First-principles data

crystal	symmetry	system	method	remark	volume [Å³ per atom]	expt.
Cd4SSe2Te	Pmmm	-	r²SCAN	-	23.6	-
KNaTaNbO6	R3	2 + 2 superlattice	BLYP	doubtful	13.3	-
Hf2Ti2CN	I-4m2	1 + 1 superlattice	PET-OMAD-S (machine-learned potential)	-	14.3	-
BaSrTi2O6	P4/mmm	2 + 2 superlattice	r²SCAN	-	12.4	-
AlGaSb2	P3m1	1 + 1 superlattice	WC	-	28.8	-
Zn4TeSeS2	Pm	2 + 2 superlattice	DFT-LDA	-	21.5	-
ordered In0.5Ga0.5Sb	P3m1	4 + 4 superlattice	PET-OMat-S (machine-learned potential)	-	33.3	-
HfTaN2	P-6m2	-	PET-MAD-S 1.6 (machine-learned potential)	-	11.0	-
NiPtPd2Si4	Pm	1 + 1 superlattice	MACE-MPA-0 (machine-learned potential)	-	14.2	-
MoSTe	R3m	-	PET-OMat-S+D3(BJ) (machine-learned potential)	-	20.3	-
ordered Si0.5Sn0.5	P-6m2	-	GFN1-xTB (tight binding)	-	27.3	-
Al3Ga3P4As2	Cm	1 + 1 superlattice	MACE-MPA-0 (machine-learned potential)	-	21.8	-
KNaH2O2	Pm	-	MACE-MPA-0 (machine-learned potential)	-	15.2	-
Au2Bi2PNCl2	R3m	2 + 2 superlattice	rVV10	-	25.2	-
WRe3	P-6m2	-	PET-OMAD-S (machine-learned potential)	-	14.9	-
cubic perovskite BaTiO3	-	-	rigid-ion Morse (force field)	-	12.8	volume 12.86 Å³/atom (diffraction)
dhcp Al	-	-	WC	-	16.3	Al (Fm-3m): volume 16.60 Å³/atom (diffraction)
InAlSbP	Pmm2	-	DFT-LDA	-	26.3	-
CdHgZn2S4	P3m1	2 + 2 superlattice	Stillinger-Weber (force field)	-	22.2	-
Li4Ag2BiSb	P-4m2	2 + 2 superlattice	GGA-PBE	-	19.2	-
MoWSSe3	P3m1	2 + 2 superlattice	PBE+D3(BJ)	-	19.1	-
NbMoSe2S2	P3m1	4 + 4 superlattice	GFN1-xTB (tight binding)	-	17.7	-
FePtPdNi	Pmmm	-	GGA-PBE	-	13.7	-
ZnHgHf2O6	R32	1 + 1 superlattice	GGA-PBEsol	-	12.3	-